First-principles data

Formula; Space group; System; Functional; Remark; Result; observed
Ga4AlN4P; R3m; -; DFT (LDA); -; electronic DOS in a window of about ±0.2 eV centered on the Fermi energy 0.079 states/eV per atom; -
ScAu2Sn; I4/mmm; -; PET-OMAD-S (machine-learned potential); doubtful; volume per atom 19.1 A^3/atom; -
MgVGe; P4/nmm; at 4 GPa; HSE12s+SOC; -; electronic DOS in a window of about ±0.2 eV centered on the Fermi energy 0.417 states/eV per atom; -
ordered Mg0.5Zn0.5SiP2; I-4; -; DFT-r2SCAN; -; CBM effective mass 0.34 mₑ; -
Ba5SeS3Te; Cm; -; DFT-PBEsol; -; "softest optical mode frequency at q = 0 (negative if unstable) 52.51 cm^-1; mean electronic dielectric constant ε∞ 5.400; isotropically averaged refractive index n(λ → ∞) 2.324"; -
defect chalcopyrite manganese selenogallate; -; -3.6% (001) biaxial strain; B3LYP; without LO-TO splitting; highest optical phonon frequency at Γ 245 cm^-1; unstrained MnGa2Se4 (I-4): highest zone-centre phonon 255.3 cm⁻¹ (single crystal, 295 K, polarised Raman)
stannite Cu2HgSnS4; -; -; DFT-r2SCAN; -; "density 5.592 g cm⁻³; mean distance to the closest neighbouring atom 2.357 Å; unit-cell parameter a 5.588 Å; unit cell dimension c 10.93 Å; average distance from the Hg site to its 4 nearest neighbors 2.570 Å"; density 5.66 g/cm³ (tetragonal, calculated from X-ray cell), a = 5.566, c = 10.88 Å (stannite, 300 K)
Sc2RuNi; P4/mmm; P = 5 GPa; WC; -; electronic DOS in a window of about ±0.2 eV centered on the Fermi energy 0.413 states/eV per atom; -
K2CdSiTe4; I-42m; -; DD-RSH-CAM; -; theoretical direct band gap 2.245 eV; -
Sr2PtAgN; P4/mmm; -; DFT-PBEsol; -; compression modulus 71 GPa; -
Te3SeO8; C2; P = 8 GPa; DFT-HSE06; without LO-TO splitting; highest optical phonon frequency at Γ 855 cm^-1; -
SrCuGe2Si; I4mm; -; HSEsol; -; electronic DOS in a window of about ±0.2 eV centered on the Fermi energy 0.173 states/eV per atom; -
MgCdHg2Se4; I-42m; -; r2SCAN+SOC; doubtful: it includes the strain energy of another functional's geometry; formation enthalpy -0.69 eV atom⁻¹; -
BaCu2P4; Fddd; -; MACE-MPA-0 (machine-learned potential); -; volume per atom 21.3 A^3/atom; -
NbAgCo3Ni; R3m; -; MS0; -; "electronic DOS in a window of about ±0.2 eV centered on the Fermi energy 0.562 states/eV per atom; spin polarisation of the electronic states near the Fermi level 1.11 %; highest spin moment of any atom 1.404 μ_B"; -
Mg2CuAu4; I4/mmm; -; PET-OMat-S (machine-learned potential); -; compression modulus 94 GPa; -
Ba2CN2O; R-3m; -; DFT-PBEsol; -; volume per atom 20.0 A^3/atom; -
ZnSeO4 (zinc selenate); I41/a; -; rVV10; -; formation enthalpy -0.93 eV atom⁻¹; ZnSeO4 (phase not stated): formation enthalpy -664.73 kJ/mol (298.15 K, solution calorimetry)
ScAuCu; Cmcm; at the lattice parameters of ScNiCu; HSE03; -; theoretical electronic band gap 0.00 eV; -
LaSF; P63/mmc; -; DFT-r2SCAN; -; formation enthalpy -3.44 eV atom⁻¹; -
ordered Rb1.75Li0.25O; P-43m; -; DFT-PBEsol; -; volume per atom 23.4 A^3/atom; -
Sr3BrCl5; Amm2; -; optB88-vdW; -; CBM effective mass 0.50 mₑ; -
ordered InAs0.8Sb0.2; R3m; +1.5% strain applied along the [11-20] axis; DFT (LDA); -; volume per atom 29.0 A^3/atom; -
In2Ga5N7; R3m; -; DFT-HSE06; -; formation enthalpy -0.30 eV atom⁻¹; -
orthorhombic nickel monogermanide; Pnma; +1.5% strain applied along the [010] axis; r2SCAN+rVV10; -; theoretical electronic band gap 0.00 eV; -
ScW2B6; P6/mmm; -; PET-OMat-S (machine-learned potential); -; volume per atom 9.1 A^3/atom; -
Ag2Ni3Sn2; R-3m; -; vdW-DF3-opt2; -; volume per atom 15.7 A^3/atom; -
Sr4ZrPb3O12; P-1; +0.8% (010) biaxial strain; r2SCAN+SOC; -; theoretical electronic band gap 1.63 eV; -
RbCdP; P-6m2; -; DFT-r2SCAN; -; "density 4.183 g cm⁻³; mean distance to the closest neighbouring atom 2.933 Å; unit-cell parameter a 4.409 Å; unit cell dimension c 5.397 Å; average distance from the Rb site to its 12 nearest neighbors 3.710 Å"; -
Ga4AsBi3; P-43m; -; SevenNet-0 (machine-learned potential); -; "VRH shear modulus G 12.81 GPa; Hill-averaged Young's modulus 34.59 GPa; C11 52.11 GPa; C12 31.41 GPa; C44 14.78 GPa; Poisson's ratio (Voigt–Reuss–Hill average) 0.349"; -
Ti2MoVN4; P3m1; -; PBEsol+SOC; -; theoretical electronic band gap 0.00 eV; -
ordered SnGe1.5Si0.5N4; R3m; +0.75% strain applied along the [0001] axis; DFT-r2SCAN; -; theoretical electronic band gap 1.91 eV; -